Benchmark for C4H8CuF2N2O2 (P21/c)

Volume: calculated: r²SCAN+rVV10 8.95 Å³/atom | measured: 9.68 Å³/atom (150 K, diffraction); 9.85 Å³/atom (298 K, diffraction); 9.61 Å³/atom (20 K, diffraction)